1. ScTlGeBr₆ in P312, No. 149, fixed ScTlGeCl₆ cell: CAM-B3LYP theoretical band gap 5.81 eV
2. Ba₂HfMnO₆ in Fm3̄m, No. 225: PET-OMat-S (machine-learned potential) (remark: not the ground state) wavenumber of the lowest-lying optical phonon at the Brillouin zone centre (negative if imaginary) 126.6 cm-1
3. La₂NiSi₃ in Pmm2, No. 25, fixed Sr₂NiSi₃ cell: r2SCAN ρ(300 K) 68.8 μΩ cm
4. Mg2Zn3S4Se in I-4m2: PBE0 theoretical lowest direct bandgap 4.159 eV, Hill-averaged shear modulus G_H 26.32 GPa, modulus of elasticity (Hill average) 69.72 GPa, c11 111.8 GPa, c12 30.98 GPa, c13 54.97 GPa
5. MgCd₂ZnS₄ in Pm, No. 6: HSE06 density ρ 3.942 g/cm³, mean distance to the closest neighbouring atom 2.427 Å, cell parameter a 6.585 Å, b-axis lattice constant 4.035 Å, length of lattice vector c 7.018 Å, conventional unit-cell parameter β 90.12 deg
6. Ti₃NbAl₂Ru₆ in C2/m, No. 12: r2SCAN mean Nb–neighbor distance (8 nearest neighbors) 2.646 Å, mean Al–neighbor distance (8 nearest neighbors) 2.646 Å
7. Ca₆Se₃O₂ in C2/m, No. 12: r²SCANh theoretical lowest direct bandgap 1.100 eV
8. NbVCo₁₀ in C2/m, No. 12: r²SCAN+rVV10 (remark: doubtful) theoretical band gap 0.00 eV
9. HfSnSi₂CGe₃ in Cm, No. 8: BEEF-vdW average volume per atom 20.8 Å³/atom
10. Sn3Te4 in R-3m: r²SCAN+rVV10 cell parameter a 4.278 Å, length of lattice vector c 42.30 Å, density ρ 6.440 g/cm³, mean distance to the closest neighbouring atom 3.006 Å
11. SbSBr in C2/m, No. 12, at 4 GPa: LDA (remark: without LO-TO splitting) highest-frequency Γ mode without LO–TO splitting 319 cm-1
12. CoIrPt₄ in C2/m, No. 12: AM05 total magnetic moment per atom 0.52 μB per atom
13. ScHfV₂P₂ in I4mm, No. 107: PBEsol (remark: without LO-TO splitting) highest-frequency Γ mode without LO–TO splitting 382 cm-1
14. alpha-SnS in Pnma, at 1.5 GPa: HSE06 theoretical band gap 1.14 eV [measured: SnS (orthorhombic, Pnma) at ambient pressure: band gap 1.1 eV (approximate)]
15. BaPdO₃ in P6₃22, No. 182, fixed CaPdO₃ cell: HSE06 mean distance to the closest neighbouring atom 2.040 Å, ⟨d_NN⟩ (Ba site, 6-fold coordination) 2.429 Å
16. K₂Ca₂AsP in P4̄m2, No. 115: r2SCAN density ρ 2.298 g/cm³, mean distance to the closest neighbouring atom 3.130 Å, cell parameter a 5.130 Å, length of lattice vector c 7.258 Å, ⟨d_NN⟩ (Ca site, 10-fold coordination) 3.433 Å
17. CsNbO₃ in R3m, No. 160: PBEsol average volume per atom 14.8 Å³/atom [measured: CsNbO3 (P21/c): volume 18.67 Å³/atom (diffraction)]
18. AlGa3NAs3 in Pm: PBEsol (remark: without LO-TO splitting) highest-frequency Γ mode without LO–TO splitting 623 cm-1
19. Ge2P2Te5 in P-3m1, on the lattice of Ge2As2Te5: HISS theoretical band gap 0.50 eV
20. Cr2Ta2C3 in C2/m: r²SCAN+rVV10 average volume per atom 10.7 Å³/atom
21. orthorhombic NiGe: r2SCAN maximum first-shell Ni–neighbour separation r_max 2.838 Å
22. Co₇Al in Fm3̄m, No. 225, under uniaxial strain of +1.5% in the [001] direction: PBEsol+DMFT largest persistent d-electron local moment in the paramagnet 0.734 μB, largest instantaneous d-shell moment m_inst 1.649 μB, quasiparticle mass renormalisation 2.109
23. CuInSiS₄ in I4̄, No. 82: PBEsol B_0 45 GPa
24. CrC in Fm3̄m, No. 225: r²SCAN+rVV10 average volume per atom 8.8 Å³/atom